Formula, Space group, measured, Method, Remark, Result
TiAl5, No. 167, -, PBEsol, -, cell volume per atom 16.0 A^3/atom
Ba2Zn3, No. 166, -, MACE-MPA-0 (machine-learned potential), without LO-TO splitting, highest phonon wavenumber at q = 0 (without LO–TO splitting) 113 1/cm
Be4Te3O, No. 215, -, N12-SX, -, calculated energy band gap 0.50 eV
quaternary Heusler CrFeCoGa, -, "saturation moment per atom 0.5175 μB (cubic quaternary Heusler, LiMgPdSn type, 8 K, magnetisation isotherm)", PBEsol, -, net magnetic moment μ 0.50 Bohr magnetons per atom